At the DFT-LDA level, HfCoNiSi3 [R3m] (+1% biaxial strain in the (0001) plane) shows a calculated band gap Eg of 0.0 eV.
According to DD-r²SCANH, HgN4H8Cl2 [C2/m] (on the lattice of ZnN4H8Cl2) has a calculated band gap Eg of 5.7 eV.
At the hybrid DFT (HSE06) level, SrIrIn [Pnma] shows a calculated band gap Eg of 0.0 eV.
According to sX-LDA, Pb4SnSe3Te2 [I4mm] (+2% biaxial strain in the (001) plane, other dimensions held) has a calculated band gap Eg of 0.6 eV.
According to vdW-DF-cx, HfTa3N4 [C2/m] (on the lattice of HfMo3N4) has a calculated band gap Eg of 0.0 eV.
At the r²SCAN+D3(BJ) level, Hf3S4SeTe [P3m1] (+1.6% biaxial strain in the (0001) plane, other dimensions held) shows a calculated band gap Eg of 0.0 eV.
According to HSE06+D3, SiNH6F [R3m] has a calculated band gap Eg of 6.6 eV.
At the DFT-LDA level, TaW5 [C2/m] shows a calculated band gap Eg of 0.0 eV.
At the LDA (VWN) level, SrAu5Zn [I-4m2] shows a calculated band gap Eg of 0.0 eV.
At the r²SCAN+SOC level, Pb4S3 [R-3m] shows a calculated band gap Eg of 0.0 eV.
At the hybrid DFT (HSE06) level, CO2 [Cmce] (at 1 GPa) shows a calculated band gap Eg of 8.5 eV.
According to r²SCAN+rVV10, ScSb3Se4Te2 [Cm] (-3% uniaxial strain along [010]) has a calculated band gap Eg of 0.7 eV.
According to hybrid DFT (HSE06), UBi2O6 [P-3m1] (+0.5% biaxial strain in the (0001) plane) has a calculated band gap Eg of 2.7 eV.
At the r²SCAN+rVV10 level, YTi2Ir2 [I4/mmm] shows a calculated band gap Eg of 0.0 eV.
According to DFT (PBEsol), LiCrS2 [C2/m] has a calculated band gap Eg of 0.8 eV.
According to SCAN, CuMnO2 [P-1] (-2% biaxial strain in the (001) plane) has a calculated band gap Eg of 1.0 eV.
According to TM, WS3 [Pbcn] has a calculated band gap Eg of 0.8 eV.
According to hybrid DFT (HSE06), cubic perovskite SrFeO3 [Pm-3m] (spins up-up-down) has a calculated band gap Eg of 0.0 eV. Measurements on SrFeO3 (Pm-3m) find a band gap of 0.0 eV (film, ellipsometry).
At the hybrid DFT (HSE06) level, K2H4FeS2O10 [P-1] shows a calculated band gap Eg of 4.3 eV.
According to BEEF-vdW, C3H12GaN [R3m] (at 2 GPa) has a calculated band gap Eg of 5.8 eV.
At the r²SCAN+SOC level, Nb3W5 [Im-3m] (-3.6% biaxial strain in the (001) plane, other dimensions held) shows a calculated band gap Eg of 0.0 eV.
At the CAM-B3LYP level, Zn3S2Te [P63mc] shows a calculated band gap Eg of 3.8 eV.
According to hybrid DFT (HSE06), Li4Nb4SO7 [Cm] (+0.75% biaxial strain in the (001) plane) has a calculated band gap Eg of 2.1 eV.
According to hybrid DFT (HSE06), Co7Sn3 [C2/m] has a calculated band gap Eg of 0.0 eV.